At the DFT (LDA) level, hexagonal GaS shows a directional harmonic mean hole mass ⟨1/mh*⟩⁻¹ of 0.359 m0.
According to rVV10, an ultrathin sheet of rhombohedral CdSSeSn (R3m) (3 layers thick) has a cleavage energy of 0.40 J m⁻².
According to optB86b-vdW, a slab model of the (110) surface of AlPdZn (about 8 Å thick, with silver in place of the outermost zinc) has an E_vac − EF of 4.52 eV.
At the DFT-PBE level, Te_As (site 3 of 4) in rhombohedral ordered Ga₀.₂₅In₀.₇₅As (R3m) (1 out of 16) shows a unit-cell parameter a of 4.344 Å, a cell parameter along the c axis of 42.38 Å, an average distance from the dopant site to its 4 nearest neighbors of 2.859 Å and a volume change per atom of 2.475 %.
At the PBE+D3(BJ) level, neutral V_Ga in CsGaS₂-mC16 (C2/c) (32 atoms/cell) shows a theoretical widest gap in the density of states around EF of 2.470 eV and a theoretical gap between the highest occupied and lowest unoccupied levels of 0.000 eV.
At the DFT (LDA) level, an ultrathin sheet of S₂SeTeTi₂ (remark: doubtful) shows an average DOS within approximately ±0.4 eV of the Fermi level of 0.505 states/eV per atom.
At the DFT-HSE06 level, CdZn5O6 (P3m1) shows a theoretical widest gap in the density of states around EF of 1.692 eV and a theoretical gap between the highest occupied and lowest unoccupied levels of 1.692 eV.
At the rev-vdW-DF2 level, L12 LaSn₃ (Pm3̄m) shows a polycrystalline shear modulus in the Voigt-Reuss-Hill approximation of 23.24 GPa, an E_Hill of 60.73 GPa, an elastic stiffness constant C11 of 72.13 GPa, an elastic stiffness constant C12 of 42.54 GPa, an elastic stiffness constant C44 of 31.45 GPa and a VRH Poisson's ratio of 0.307. Measurements on it find a Young's modulus of 64 GPa (nanoindentation), a C11 of 70.5 GPa (295 K, inelastic neutron scattering), a C12 of 42 GPa (295 K, inelastic neutron scattering) and a C44 of 33.5 GPa (295 K, inelastic neutron scattering).
According to DFT-PBEsol, a (100) film of WGeSi (about 8 Å thick, with C for the outermost Ge) has an E_vac − EF of 4.78 eV.
At the DFT-r2SCAN level, tetragonal GaN₃Sc₂(001) (I4/mmm) (13.2 Å thick layer) shows an EA of 2.91 eV.
According to DFT-PBE, neutral V_Nb in trigonal CNNbTa (P3m1) (36 atoms/cell) has an average DOS within approximately ±0.4 eV of the Fermi level of 0.477 states/eV per atom.
At the DFT-PBEsol level, monoclinic GaLuO₃ (Cm) shows a formation energy of -2.61 eV/atom.